DFT results

parkerite-type Pd3Bi2Se2, +2% biaxial strain in the (010) plane | PBEsol | volume: 21.8 Å³ per atom
ordered Hf0.25Zr0.25Ti0.5O2 [Amm2] | PBE | formation energy: -3.10 eV per atom
Cs3Sr [Pm-3m] | r²SCAN | bulk modulus: 3 GPa
lanthanum monosilicide [Cmcm], on the lattice of YbSi | PBEsol | lowest optical phonon at the zone centre (negative if imaginary): 108.1 cm⁻¹
elemental tin [Imma], -3% biaxial strain in the (001) plane | PET-OMAD-S (machine-learned potential) (remark: doubtful) | energy relative to the unstrained cell: 18.77 meV/atom | mean in-plane stress, positive in tension: -3.827 GPa
CoAg [P-3m1] | MACE-MPA-0 (machine-learned potential) | volume: 14.7 Å³ per atom
wurtzite InP [P63mc], -1.6% uniaxial strain along [1-100] | SevenNet-l3i5 (machine-learned potential) | energy relative to the unstrained cell: 2.033 meV/atom | uniaxial stress, positive in tension: -1.539 GPa
Tl2Ga2SeTe3 [Fmm2], +1.5% uniaxial strain along [100] | MACE-MPA-0 (machine-learned potential) | volume: 31.9 Å³ per atom
CoNiSi2 [P21], -1% uniaxial strain along [001] | LDA | volume: 10.5 Å³ per atom
BaSr2Zr3O9 [P4/mmm] | rigid-ion Morse (force field) | volume: 14.5 Å³ per atom
GaSc2N3 [P3m1] | CHGNet 0.3.0+D3(BJ) (machine-learned potential) | volume: 13.3 Å³ per atom
SrCd [Pm-3m] | PBE (remark: without LO-TO splitting) | highest zone-center phonon: 98 cm⁻¹
La2GeBr2, sheet, +1.6% biaxial strain in its plane | r²SCAN | electron affinity: 4.09 eV
fluorite-type PtGa2 [Fm-3m], -0.8% biaxial strain in the (001) plane | PBE | calculated band gap: 0.00 eV; vs measured: unstrained PtGa2 (CaF2 type, Fm-3m): band gap = 0 eV (a metal, no gap)
γ-elemental iron | PBE (remark: not the ground state) | elastic constant C12: 143.1 GPa | elastic constant C44: 179.4 GPa | largest spin moment on one atom: 1.101 μB; vs measured: C12 = 122 GPa (γ (fcc), single crystal, 1428 K, adiabatic, approximate), C44 = 77 GPa (γ (fcc), single crystal, 1428 K, adiabatic, approximate), ordered moment = 0.7 μB (fcc, for Fe, metastable fcc phase)
LaLuO3 [Pnma] | HSE06@PBE | calculated band gap: 7.53 eV; vs measured: optical gap = 5.6 eV (at an unstated temperature, on a single crystal)
titanium(IV) oxide [P3221] | rigid-ion Morse (force field) | volume: 19.2 Å³ per atom; vs measured: TiO2 (P42/mnm): volume = 10.41 Å³/atom (diffraction)
Mn3Ni6InGa2 [P-3m1], +2.4% biaxial strain in the (0001) plane | r²SCAN | magnetic moment: 1.24 μB per atom
NaMgAlO3 [C2/c] | r²SCAN | calculated band gap: 3.36 eV
cotunnite (plumbous chloride) [Pnma], +0.75% biaxial strain in the (010) plane | r²SCAN | longest distance from Cl to its first shell of neighbours: 3.150 Å
MoSeTe, sheet | PET-MAD-S 1.6 (machine-learned potential) | lowest optical phonon at the zone centre (negative if imaginary): 128.3 cm⁻¹
Pt [Fm-3m], at 6 GPa | SCAN | calculated band gap: 0.00 eV; vs measured: Pt (Fm-3m) at ambient pressure: band gap = 0 eV (a metal, no gap)
NbW2Mo3 [Cmm2], -1.5% biaxial strain in the (010) plane | r²SCAN+rVV10 | density of states within about 0.2 eV of the Fermi level: 0.454 states/eV per atom
In [Fm-3m] | PBEsol | lattice constant a: 4.674 Å | density: 7.470 g/cm³ | mean distance to the nearest neighbour: 3.305 Å; vs measured: In (A6, I4/mmm): density = 7.31 g/cm³ (298 K)